DFT results

With LDA, we obtain for the point defect Mn<sub>Hf</sub> in cubic Laves phase HfV<sub>2</sub> (1 out of 8) an electronic DOS in a window of about ±0.4 eV centered on the Fermi energy of 1.766 states/eV per atom. Calculations on GeSc<sub>2</sub>Te<sub>4</sub> [I-4m2] with PET-OMAD-S (machine-learned potential) yield a volume per atom of 28.0 Å³/atom. Calculations on Rb2CO3 [P63/mcm] with GGA-PBEsol yield a volume per atom of 17.0 Å³/atom. When Rb2CO3 (P21/c) is measured, the volume is 17.97 Å³/atom (diffraction). Calculations on the (110) surface plane of zinc-blende CdSe [F-43m] (10.8-Å-thick slab) with LDA yield an ionization potential of 5.85 eV. In experiments on CdSe (wurtzite, P63mc), the ionisation energy is 6.62 eV ((110) face, photothreshold). With GGA-PBE, we obtain for the (11-20) surface plane of In<sub>3</sub>PAs<sub>2</sub> [P3m1] (8.6-Å-thick slab) a mean nearest-neighbour (NN) spacing of 2.604 Å, a slab thickness between the outermost nuclei of 7.146 Å and a shortest interatomic distance of 2.544 Å. Calculations on the (110) surface of CaSeO3 [Pnma] (5.2 Å film) with GGA-PBE yield an ionization potential of 6.36 eV. With LDA, we obtain for the (010) surface plane of ScCu<sub>2</sub>InO<sub>4</sub> [C2/m] (8.1-Å-thick slab) a calculated direct band gap of 0.815 eV. Calculations on the point defect Nb<sub>Sn</sub> in SnGeSiN<sub>4</sub> [Cc] (1 out of 4) with GGA-PBE (remark: doubtful: it includes the strain energy of another functional's geometry) yield a substitution energy of -1.78 eV. With PET-OMAD-S (machine-learned potential), we obtain for ordered Mg<sub>0.5</sub>Zn<sub>0.5</sub>SiN<sub>2</sub> [Pc] an energy relative to the composition-weighted average of ZnSiN<sub>2</sub> and MgSiN<sub>2</sub> in their Pna21 forms of -3.768 meV/atom. Calculations on zinc-blende InSb with GGA-PBEsol yield a volume per atom of 34.7 Å³/atom. When InSb (F-43m) is measured, the volume is 34.12 Å³/atom (diffraction). Calculations on the (11-20) surface plane of TaWN<sub>2</sub> [P3m1] (9.1-Å-thick slab) with vdW-DF2 yield an electron work function of 4.22 eV. With GGA-PBE, we obtain for NbCo<sub>2</sub> [I4<sub>1</sub>/amd] (at a (001) biaxial strain of -1%) a unit-cell parameter a of 4.703 Å and a c-axis lattice parameter of 6.788 Å. Calculations on the (010) surface plane of orthorhombic AgInS<sub>2</sub> (4.1-Å-thick slab) with r²SCAN yield an ionization potential of 6.17 eV. With r2SCAN+D3(BJ), we obtain for Sn4S7Te [P3m1] a unit-cell parameter a of 3.704 Å and a c-axis lattice parameter of 24.30 Å. Calculations on the point defect V<sub>C</sub><sup>0</sup> (site 1 of 6) in SnSi<sub>5</sub>C<sub>6</sub> [P3m1] (48-site supercell) with GFN1-xTB (tight binding) yield a calculated gap between the highest occupied and lowest unoccupied levels of 0.000 eV. With PET-OMAD-S (machine-learned potential), we obtain for Pt4GeSi [C2/m] a Hill-averaged shear modulus G<sub>H</sub> of 53.12 GPa and an isotropic Young's modulus in the Voigt–Reuss–Hill (VRH) scheme of 146.6 GPa. Calculations on YScTaNbO<sub>8</sub> [P2] with SevenNet-0 (machine-learned potential) (remark: doubtful: the cell and its end members may not have kept one structure) yield an energy relative to the composition-weighted average of YScNb<sub>2</sub>O<sub>8</sub> and YScTa<sub>2</sub>O<sub>8</sub> in their P2 forms of -0.715 meV/atom. Calculations on the point defect Si<sub>N</sub> in InBNSb [P3m1] ((0001) biaxial strain ε<sub>∥</sub> = -1.2% (ordered-cell indexing), 25% Si) with GGA-PBEsol yield a unit-cell parameter a of 3.555 Å, a c-axis lattice parameter of 6.394 Å, a d<sub>avg</sub> (doped site to nearest atom) of 1.946 Å and an atomic volume change ΔΩ/Ω<sub>0</sub> of 4.031 %. With GGA-PBEsol, we obtain for the point defect Sb<sub>Zn</sub> in ZnGa<sub>2</sub>O<sub>4</sub> [I4<sub>1</sub>/amd] (1 out of 4) a unit-cell parameter a of 6.007 Å, a c-axis lattice parameter of 8.527 Å, an average distance from the impurity site to the 4 nearest atoms of 2.153 Å and an atomic volume change ΔΩ/Ω<sub>0</sub> of 5.663 %. With optB88-vdW, we obtain for a neutral S vacancy (next to 2 Cu and 2 Pt) in PtCuAsS2 [Cmc21] (30-atom cell, from the pure elements) (remark: doubtful: it includes the strain energy of another functional's geometry) an energy of formation of 2.46 eV. With GGA-PBE, we obtain for the (11-20) surface plane of 2H-GaSb (8.6-Å-thick slab) an ionization potential of 4.64 eV. As measured, GaSb (F-43m) has an ionisation energy of 4.71 eV (photothreshold). With GGA-PBEsol, we obtain for the (100) surface plane of LaPt<sub>2</sub>GeSi [P4/nmm] (6.5-Å-thick slab) an electronic DOS in a window of about ±0.2 eV centered on the Fermi energy of 0.641 states/eV per atom. Calculations on corundum V<sub>2</sub>O<sub>3</sub> with MACE-MPA-0 (machine-learned potential) (remark: doubtful: it relaxed to a cell whose proportions differ from the given one's by over 8%) yield a volume per atom of 10.7 Å³/atom. When V2O3 (R-3c) is measured, the volume is 9.86 Å³/atom (diffraction). With PW91, we obtain for PdPt<sub>3</sub>Al<sub>3</sub>Ge [P1] (remark: doubtful: it includes the strain energy of another functional's geometry) an energy relative to the composition-weighted average of Pd<sub>4</sub>Al<sub>3</sub>Ge and Pt<sub>4</sub>Al<sub>3</sub>Ge in their R3 forms of -9.467 meV/atom. With LDA, we obtain for an ultrathin sheet of WTe<sub>2</sub> (in-plane strain ε<sub>xx</sub> = ε<sub>yy</sub> = +1%) an electron affinity χ of 3.87 eV. Calculations on ScInGaN<sub>3</sub> [Cm] with MACE-MPA-0 (machine-learned potential) yield a volume per atom of 14.0 Å³/atom. Calculations on epsilon-GaTe with PET-OMAD-S+D3(BJ) (machine-learned potential) yield a volume per atom of 27.8 Å³/atom. As measured, GaTe (C2/m) has a volume of 29.94 Å³/atom (diffraction). Calculations on the (110) surface plane of zinc-blende GaP [F-43m] (17.3-Å-thick slab) with HSE06@PBE yield a calculated VBM–CBM gap of 1.70 eV. When bulk GaP (zinc blende, F-43m) is measured, the band gap is 2.34 eV (10 K). Calculations on the (11-20) surface of CaGaGeH [P3m1] (4.2 Å film) with GGA-PBE yield a surface energy σ of 0.72 J/m². Calculations on Ti<sub>2</sub>NO [R-3m] with GGA-PBE (remark: doubtful: it includes the strain energy of another functional's geometry) yield a formation energy from the elements of -2.13 eV per atom. With GGA-PBE, we obtain for the (100) surface plane of Ta<sub>5</sub>Nb [P2/m] (5.7-Å-thick slab) (remark: doubtful: it includes the strain energy of another functional's geometry) a surface energy σ of 2.73 J/m². Calculations on a neutral Ti vacancy (site 2 of 2) in HfZrTi2O8 [P2] (24-atom cell) with r²SCAN yield a total magnetic moment per cell of 4 Bohr magnetons and a maximum local spin moment of 0.585 Bohr magnetons.